Simulation summary

According to r2SCAN, Co3NiSi8 in P4/mmm has a bulk modulus B of 178 GPa.

According to r2SCAN, Ta4NbC5 in P6_3/mmc has a bulk modulus B of 333 GPa.

According to r2SCAN, AgNiCo4S8 in F-43m has a bulk modulus B of 107 GPa.

At the r²SCAN+rVV10 level, Tl3BiI6 in P21/c shows a bulk modulus B of 16 GPa.

At the r2SCAN level, Li3CuGa2Al2Ge8N16 in P1 shows a bulk modulus B of 170 GPa.

At the r2SCAN level, Y5ZrN6 in P6_3/mmc shows a bulk modulus B of 182 GPa.

According to r2SCAN, B2 NiAl in Pm-3m has a bulk modulus B of 178 GPa. As measured, NiAl (Pm-3m) has a bulk modulus of 158 GPa.

At the r2SCAN level, Tm6RuTe2 in P-62m shows a bulk modulus B of 66 GPa.

According to r²SCAN+rVV10, CsGa2RuO6 in Cmcm has a bulk modulus B of 66 GPa.

At the r²SCAN+rVV10 level, In4Al4SbAs7 in P222_1 shows a bulk modulus B of 66 GPa.

At the r2SCAN level, La3GeSe2 in Immm shows a bulk modulus B of 66 GPa.

At the r²SCAN+rVV10 level, ReSb5O12(SO4)4 in P1 shows a bulk modulus B of 51 GPa.

At the r²SCAN+U+rVV10 level, krautite (MnHAsO4·H2O) shows a bulk modulus B of 48 GPa.

According to r2SCAN, A-type Y2O3 in P-3m1 has a bulk modulus B of 152 GPa. When Y2O3 (Ia-3) is measured, the bulk modulus is 145 GPa.

According to r2SCAN, Mg14CdPb in P-3m1 has a bulk modulus B of 41 GPa.

At the r2SCAN level, Mn2Fe7Si3 in P3m1 shows a bulk modulus B of 161 GPa.